rVV10 run on C8H16N2O8S2 (P-1), -1% strain applied along the [001] axis finished: V/N = 9 Å^3/atom [lab value: unstrained C8H16N2O8S2 (P-1): volume 9.32 Å³/atom (295 K, diffraction)]
mTASK run on MgMnTeO6 (P312) (remark: not the ground state) finished: net spin moment = 0.3 μB/atom